Formula; Space group; System; observed; Theory; Remark; Result
In3P2As; P-4m2; -; -; PET-OMat-S (machine-learned potential); -; "lowest q = 0 optical phonon frequency ν_opt (minus sign if imaginary) 42.04 cm^-1; orientation-averaged phonon thermal conductivity at 300 K 27.89 W/(m K); phonon thermal conductivity perpendicular to the c-axis at 300 K 30.59 W/(m K); lattice thermal conductivity in the c direction at 300 K 22.50 W/(m K); directionally averaged lattice thermal conductivity at 300 K without isotope scattering 27.96 W/(m K)"
ZrS3; P21/m; +1.5% uniaxial strain along [010]; -; GFN1-xTB (tight binding); doubtful: it relaxed to a cell whose proportions differ from the given one's by over 8%; "total energy per atom referenced to zero strain 1.122 meV atom⁻¹; applied uniaxial stress (σ > 0 for tension) 1.276 GPa"
FeCo2In3Ga; C2/m; -; -; r2SCAN; doubtful: the reference from which the result counts may be unsound; ΔH_mix relative to FeCo2In4 (I4/mmm) and FeCo2Ga4 (I4/mmm) 6.265 meV atom⁻¹
Ag3BaGe; I4mm; -; -; WC; -; volume per atom 23 A^3/atom
In4NP2As; Pmm2; -; -; PET-OMAD-S (machine-learned potential); -; bulk modulus K 73 GPa
1T-NbSe2; P-3m1; -0.75% uniaxial strain along [1-100]; "unstrained NbSe2 (1T, P-3m1): a = 3.53, c = 6.29 Å; unstrained NbSe2 (hexagonal, P63/mmc): density 6.3 g/cm³ (298 K)"; rVV10; -; "lattice constant a 3.506 Å; c lattice constant 6.340 Å; theoretical density 6.143 g cm⁻³; average nearest-neighbor distance 2.637 Å; minimum first-shell distance around Se 2.637 Å; d_max from Se to its first coordination shell 2.640 Å"
SnGa2S; I-42d; -; -; PBEsol; -; "arithmetic mean of the Voigt and Reuss shear moduli 25.44 GPa; Hill-averaged Young's modulus 65.47 GPa; C11 71.63 GPa; C12 43.79 GPa; C13 38.89 GPa; C33 74.19 GPa"
PtGe2; Pnnm; -; resistivity 28.2 μΩ cm; PBEsol; -; room-temperature resistivity 25 micro-ohm cm
AlGa2NP2; I-4m2; -1.5% uniaxial strain along [001]; -; PET-OMAD-S+D3(BJ) (machine-learned potential); -; volume per atom 16 A^3/atom
MnCuYGe2; I-4m2; -; -; MACE-MPA-0 (machine-learned potential); -; lowest q = 0 optical phonon frequency ν_opt (minus sign if imaginary) 95.63 cm^-1
PdK2F6; P-3m1; -; -; r2SCAN+D3(BJ); -; "lowest q = 0 optical phonon frequency ν_opt (minus sign if imaginary) 76.35 cm^-1; orientationally averaged electronic relative permittivity ε_r,∞ 2.484; long-wavelength index of refraction (isotropic average) 1.576; birefringence Δn (n_e − n_o) -0.052"
In5P2As3; C2; -; -; SOGGA; -; ΔE_f -0.2 eV/atom
PbSrBr2Cl2; P-4m2; -; -; MS1; -; ΔE_f -1.8 eV/atom
AlCu2Mo3; P4/mmm; -; -; PET-OMat-S (machine-learned potential); -; lowest q = 0 optical phonon frequency ν_opt (minus sign if imaginary) 82.57 cm^-1
TiHf3N4; Cmmm; -; -; r2SCAN+rVV10; -; volume per atom 11 A^3/atom
KLiZnSe2; I-4m2; -; -; PET-OMat-S (machine-learned potential); -; "C44 5.05 GPa; Poisson's ratio ν_H in the Hill approximation 0.314; longitudinal acoustic velocity (polycrystalline average) 3.399 km s⁻¹; aggregate shear-wave velocity V_S 1.769 km s⁻¹; Debye temperature from elastic constants 204.3 K"
Ruddlesden-Popper TiSr2O4; -; +1.5% biaxial strain in the (110) plane; unstrained TiSr2O4 (I4/mmm): volume 13.58 Å³/atom (diffraction); r2SCAN; -; volume per atom 14 A^3/atom
PtRu2Nb; P4/mmm; +3.38% shear strain between [100] and [001]; -; PET-OMat-S (machine-learned potential); -; lowest q = 0 optical phonon frequency ν_opt (minus sign if imaginary) 112.4 cm^-1
GaAuHf; F-43m; -; -; HSE06; -; calculated lowest direct band-gap energy E_dir 1.323 eV
Ti2Zr2GeSi; P4mm; +1% biaxial strain in the (001) plane; -; PBEsol; -; lowest q = 0 optical phonon frequency ν_opt (minus sign if imaginary) 128.1 cm^-1
α-cristobalite GeO2; -; -; GeO2 (rutile-type, P42/mnm): highest zone-centre phonon 873 cm⁻¹ (300 K, micro-Raman spectroscopy); PET-MAD-S 1.6 (machine-learned potential); without LO-TO splitting; highest optical phonon frequency at Γ 935 cm^-1
Ga3BP3Sb; Amm2; -; -; r2SCAN; doubtful; ε_s 12
TaInO4; F-43m; -; -; MS-PBEl; -; ΔE_f -2.1 eV/atom
RhAsTe; P213; on the lattice of RhAsSe; -; r2SCAN; -; "lowest q = 0 optical phonon frequency ν_opt (minus sign if imaginary) 112.8 cm^-1; birefringence Δn (n_e − n_o) 0.000"
ZnHg2SnTe4; P-4m2; -; -; PET-OMat-S (machine-learned potential); -; volume per atom 37 A^3/atom
AuGeAs; R3m; -; -; r2SCAN0; -; calculated lowest direct band-gap energy E_dir 2.770 eV
Bi2Sc3S; Immm; -; -; TPSS; doubtful: it includes the strain energy of another functional's geometry; ΔE_f -1.1 eV/atom
Al2In3P2Sb3; R3m; -; -; SevenNet-0 (machine-learned potential); -; "C44 14.89 GPa; Poisson's ratio ν_H in the Hill approximation 0.338; hardness (Vickers, empirical estimate) 2.517 GPa; longitudinal acoustic velocity (polycrystalline average) 3.851 km s⁻¹; aggregate shear-wave velocity V_S 1.906 km s⁻¹; Debye temperature from elastic constants 205.3 K"
chalcopyrite ZnGeSb2; I-42d; +3% biaxial strain in the (001) plane, other dimensions held; -; LDA; -; lowest q = 0 optical phonon frequency ν_opt (minus sign if imaginary) 56.52 cm^-1
BiNaF4; I41/amd; -; -; PBEsol; -; "orientationally averaged electronic relative permittivity ε_r,∞ 2.841; long-wavelength index of refraction (isotropic average) 1.686; birefringence Δn (n_e − n_o) 0.082"
La2CSe; P63/mmc; -; -; HSE06; -; volume per atom 25 A^3/atom
Ta3VCo2; Fmm2; -; -; PET-OMat-S (machine-learned potential); -; volume per atom 15 A^3/atom